Calculated properties

Task: estimate the DFT (PBEsol) result for Pt.
Answer: cell volume per atom 15.0 Å3/atom
Measurements on it find a volume of 15.08 Å³/atom (diffraction).

Task: estimate the MACE-MPA-0 (machine-learned potential) result for indium aluminum oxide (InAlO$_{3}$) (R3c, no. 161).
Answer: cell volume per atom 10.6 Å3/atom

Task: estimate the PBE+D3(BJ) result for In4Sb4SeSTe10 (P1).
Answer: cell volume per atom 30.1 Å3/atom

Q: What does MACE-MPA-0 (machine-learned potential) give for tantalum niobium germanide (Ta$_{2}$NbGe$_{6}$) (C222, no. 21)?
A: The cell volume per atom is 16.2 Å3/atom.

Q: What does DFT (PBEsol) give for cesium lead tin bromide (Cs$_{2}$PbSnBr$_{6}$) (P4/mmm, no. 123)?
A: The cell volume per atom is 39.5 Å3/atom.

Q: What does SevenNet-0 (machine-learned potential) give for indium gallium aluminum arsenide (InGa$_{3}$Al$_{2}$As$_{6}$) (Cm, no. 8)?
A: The cell volume per atom is 24.6 Å3/atom.

Task: estimate the PET-OMAD-S (machine-learned potential) result for gallium indium aluminum nitride (GaInAlN$_{3}$) (C2/m, no. 12).
Answer: cell volume per atom 10.1 Å3/atom

Task: estimate the DFT (PBEsol) result for gamma-P3N5 (Imm2).
Answer: cell volume per atom 9.3 Å3/atom
Experimentally, it has a volume of 9.25 Å³/atom (diffraction).

Task: estimate the PET-OMAD-S (machine-learned potential) result for InGaAl3B3N8 (Pm).
Answer: cell volume per atom 9.2 Å3/atom

Task: estimate the DFT (LDA) result for ZrCl4 (P2/c).
Answer: cell volume per atom 24.6 Å3/atom
Experimentally, ZrCl4 (P2/c) has a volume of 27.82 Å³/atom (diffraction).

Task: estimate the SevenNet-0+D3(BJ) (machine-learned potential) result for barium lead tin oxide (Ba$_{6}$PbSnO$_{2}$) (P4/mmm, no. 123).
Answer: cell volume per atom 33.0 Å3/atom

Q: What does DFT (r2SCAN) give for Cu$_{3}$AsSe$_{4}$ (Fmm2, no. 42)?
A: The cell volume per atom is 21.4 Å3/atom.

Q: What does DFT (PBE) give for Zn4SeTe3 (Cm)?
A: The cell volume per atom is 27.8 Å3/atom.

Q: What does DFT (PBEsol) give for Ti4AgCu (P4/mmm)?
A: The cell volume per atom is 15.7 Å3/atom.

Task: estimate the DFT (PBE) result for calcium nickel oxide (CaNi$_{2}$O$_{4}$) (I4$_{1}$/a, no. 88).
Answer: cell volume per atom 11.7 Å3/atom

Task: estimate the DFT (LDA) result for Al$_{3}$AsSb$_{2}$ (Imm2, no. 44).
Answer: cell volume per atom 26.5 Å3/atom